Formula  Space group  System  Functional  Remark  Result  experiment
YMn6Sn6  P6/mmm  -  DFT-r2SCAN  the magnetic order is undecided  magnetization M 1.6 μ_B/atom  -
N4Y3Zr  No. 65  -  DFT-r2SCAN  100% if the elements aren't told apart  percentage of total facet area from the dominant form in the equilibrium morphology 67 %  -
Dy2InTe  No. 123  -  DFT-r2SCAN  4f moments left out  magnetization M 0.0 μ_B/atom  -
CdCu2S2SnTe2  No. 5  -  DFT-HSE06  -  computed smallest direct band-gap energy Eg,dir 0.87 eV; computed E_gap with SO coupling 0.77 eV  -
La3IrCu5  P-6m2  neutral La vacancy, La-rich  DFT-r2SCAN  -  ΔEf 3.3 eV  -
CaO4Ti2  No. 63  -  DFT-r2SCAN  -  magnetization M 0.0 μ_B/atom  -
Rb2LiScCl6  Fm-3m  -  r2SCAN+rVV10  -  volume per atom 25 Å3/atom  -
BeHg2Te3  No. 9  -  DFT-HSE06  -  computed smallest direct band-gap energy Eg,dir 1.10 eV  -
ZrBeSi  P63/mmc  (20-23) surface  DFT-r2SCAN  -  specific surface energy 2.2 J m⁻²  -
Ag2GeMgSe4  No. 7  H at an interstitial site  the study of a defect (r2SCAN+rVV10, against HSE06's band edges)  -  ΔHf of the defect at EF = E_VBM + Eg/2 in its most favorable growth limit 1.40 eV  -
GaGe5HfMn6  No. 187  (0001)-oriented surface, slab: large  DFT-r2SCAN  -  E_ads(N) from r2SCAN -0.63 eV; E_ads(O) from r2SCAN -0.70 eV; r²SCAN adsorption energy difference ΔE_N* − ΔE_O* 0.068 eV  -
O2Tl3Y6  No. 139  (001)-oriented surface  r2SCAN+rVV10  -  workfunction 3.2 eV  -
CaCd2P2  No. 164  -  DD-RSH-CAM with spin-orbit coupling  -  computed electronic band gap 1.6 eV  band gap 1.58 eV (powder, photoluminescence)
Ca3Ru2O7  Cmc21  -  DFT-r2SCAN  -  surface energy γ of the lowest-energy face in its most stable termination 0.88 J m⁻²; work function ϕ of the energetically favoured termination of the easiest-to-form crystal face 2.58 eV  -
CrO7SbY2  No. 74  -  DFT-HSE06  -  volume per atom 12 Å3/atom  -
F56I7PXe8  No. 79  (112)-oriented surface  r2SCAN+rVV10  -  specific surface energy 0.2 J m⁻²  -
Ba2Ge2Te5  No. 33  -  HSE06 with spin-orbit coupling where it matters, at 300 K  -  hole density-of-states effective mass (HSE06) 1.86 m0  -
Sn7TeI12  R-3  -  r2SCAN+rVV10  -  incompressibility 16 GPa  -
Fe4Rh3  No. 166  -  DFT-r2SCAN  -  ρ 9.54 g/cm3; formation energy ΔEcp relative to the most competing phases 188 meV atom⁻¹; E_coh per atom 5.03 eV/atom; total density of states (TDOS) at EF 0.73 per eV per atom  -
Co2O7P2  No. 14  -  r2SCAN+U  -  volume per atom 11 Å3/atom  volume 10.72 Å³/atom (293 K, diffraction)
Al5CoGd  No. 123  -  r2SCAN+rVV10  -  magnetization M 0.0 μ_B/atom  -
Cu2GeHgS2Se2  No. 5  -  DFT-r2SCAN  -  ρ 6.01 g/cm3; formation energy ΔEcp relative to the most competing phases 19 meV atom⁻¹; E_coh per atom 3.22 eV/atom  -
Mg3SeS2  P-3m1  -  r2SCAN+rVV10  -  ρ 3.26 g/cm3; formation energy ΔEcp relative to the most competing phases 12 meV atom⁻¹; E_coh per atom 3.99 eV/atom  -
Ca8CdZnFe6Si16O48  C2  -  r2SCAN+U  -  volume per atom 11 Å3/atom  -